[r2SCAN+rVV10//rev-vdW-DF2] orthorhombic NbBr5 (Pnma) (remark: not checked against measurements): E_form (from solid Nb and Br₂ gas) = -1.27 eV per atom
[rev-vdW-DF2 in VASP] δ-Ni2Si: E_form = -0.54 eV per atom; vs measured: formation enthalpy = -144 kJ/mol (298 K)
[RPBE//rev-vdW-DF2] rhombohedral Nb3I8 (R-3m) (remark: not checked against measurements; open d shells are described poorly without a U): E_form (from solid Nb and I₂ gas) = -0.49 eV per atom
[rev-vdW-DF2] β-MoB2 (R-3m) (remark: not checked against measurements): E_form = -0.45 eV per atom; vs measured: MoB2 (hexagonal, P6/mmm): formation enthalpy = -96.2 kJ/mol (298 K)
[optB88-vdW//rev-vdW-DF2] cubic V8C7 (P4332) (remark: not checked against measurements): E_form = -0.60 eV per atom
[RPBE//rev-vdW-DF2] hexagonal Pt2Si3 (P63/mmc) (remark: has imaginary modes): E_form = -0.50 eV per atom
[rev-vdW-DF2] cubic TiF3 (Pm-3m) (remark: not checked against measurements; open d shells are described poorly without a U): E_form = -3.43 eV per atom; vs measured: TiF3 (R-3c): formation enthalpy = -343.1 kcal/mol (298 K)
[r2SCAN+rVV10//rev-vdW-DF2] monoclinic VCl4 (P21/c) (remark: not checked against measurements; open d shells are described poorly without a U): E_form = -1.46 eV per atom
[RPBE//rev-vdW-DF2] NbP2 (C2/m) (remark: not checked against measurements): E_form (from solid Nb and black phosphorus) = -0.70 eV per atom
[r2SCAN+rVV10//rev-vdW-DF2] cubic Laves phase Zn2Zr (remark: not checked against measurements): E_form = -0.39 eV per atom; vs measured: formation enthalpy = -148 kJ/mol (298 K)
[RPBE//rev-vdW-DF2] hexagonal Co3Si (P63/mmc): E_form = -0.22 eV per atom
[r2SCAN+rVV10//rev-vdW-DF2] orthorhombic TaI5 (Pnma) (remark: not checked against measurements): E_form (from solid Ta and I₂ gas) = -0.86 eV per atom
[RPBE//rev-vdW-DF2] monoclinic ZrF4 (P21/c) (remark: not checked against measurements): E_form = -3.55 eV per atom; vs measured: ZrF4 (C2/c): formation enthalpy = -1911 kJ/mol (298 K, fluorine bomb calorimetry)
[optB88-vdW//rev-vdW-DF2] orthorhombic W2C (Pbcn) (remark: not checked against measurements): E_form = -0.04 eV per atom; vs measured: W2C (phase not stated): formation enthalpy = -0.0911 eV/atom (298 K, combustion calorimetry)
[rev-vdW-DF2] orthorhombic Nb2P5 (Pnma) (remark: not checked against measurements): E_form (from solid Nb and black phosphorus) = -0.62 eV per atom
[r2SCAN+rVV10 on rescaled r2SCAN geometries] cubic Al2Pt (Fm-3m): E_form = -0.95 eV per atom; vs measured: formation enthalpy = -252 kJ/mol (quoted from the de Boer and Pretorius compilations)
[DFT-r2SCAN] IrAl (Pm-3m): E_form = -1.07 eV per atom; vs measured: formation enthalpy = -185.5 kJ/mol (powder, direct synthesis calorimetry)
[RPBE//rev-vdW-DF2] orthorhombic NiB (Cmcm) (remark: not checked against measurements): E_form = -0.23 eV per atom; vs measured: formation enthalpy = -46 kJ/mol (quoted from thermochemical reference data)
[r2SCAN+rVV10//rev-vdW-DF2] hexagonal Ni5P4 (P63mc) (remark: not checked against measurements): E_form (from solid Ni and black phosphorus) = -0.52 eV per atom
[r2SCAN+rVV10//rev-vdW-DF2] CsCl-type AlNi: E_form = -0.67 eV per atom; vs measured: formation enthalpy = -118.5 kJ/mol (β)
[optB88-vdW//rev-vdW-DF2] Magnéli phase Ti4O7 (remark: not checked against measurements; open d shells are described poorly without a U): E_form = -3.26 eV per atom; vs measured: formation enthalpy = -3389.6 kJ/mol (298 K)
[PBEsol on rescaled r2SCAN geometries] Pd2Si (P-62m): E_form = -0.76 eV per atom; vs measured: formation enthalpy = -240 kJ/mol (298 K)
[RPBE//rev-vdW-DF2] D023 ZrAl3 (I4/mmm): E_form = -0.48 eV per atom; vs measured: formation enthalpy = -196 kJ/mol (Knudsen effusion)
[RPBE//rev-vdW-DF2] rutile-type RhO2 (remark: not checked against measurements; open d shells are described poorly without a U): E_form = -0.61 eV per atom; vs measured: formation enthalpy = -245 kJ/mol (extrapolated from measurements at 850 to 1,050 K, at 298 K, from a solid-state electrochemical cell's emf)
[r2SCAN+rVV10//rev-vdW-DF2] tetragonal Zr2Si (I4/mcm): E_form = -0.85 eV per atom; vs measured: formation enthalpy = -49.8 kcal/mol (298 K)
[r2SCAN+rVV10 on rescaled r2SCAN geometries] orthorhombic TiSi (Pnma): E_form = -0.82 eV per atom; vs measured: TiSi (orthorhombic, Pnma): formation enthalpy = -39.2 kcal/mol
[optB88-vdW//rev-vdW-DF2] Hf2P (Pnnm) (remark: not checked against measurements): E_form (from solid Hf and black phosphorus) = -0.99 eV per atom
[RPBE//rev-vdW-DF2] orthorhombic Zn16Nb (Cmcm) (remark: not checked against measurements): E_form = -0.03 eV per atom
[optB88-vdW//rev-vdW-DF2] orthorhombic Ti5P3 (Pnma) (remark: not checked against measurements): E_form (from solid Ti and black phosphorus) = -1.14 eV per atom
[RPBE//rev-vdW-DF2] monoclinic MoOCl3 (P21/c) (remark: not checked against measurements; has imaginary modes; open d shells are described poorly without a U): E_form (from solid Mo and O₂ gas and Cl₂ gas) = -1.11 eV per atom
[optB88-vdW//rev-vdW-DF2] rhombohedral ScF3 (R-3c) (remark: not checked against measurements; has imaginary modes): E_form = -4.15 eV per atom; vs measured: ScF3 (Pm-3m): formation enthalpy = -1630 kJ/mol (298 K, thermochemical tables)
[rev-vdW-DF2] Magnéli phase Ti6O11 (P-1) (remark: not checked against measurements; has imaginary modes; open d shells are described poorly without a U): E_form = -3.18 eV per atom; vs measured: formation enthalpy = -5248.1 kJ/mol (298 K)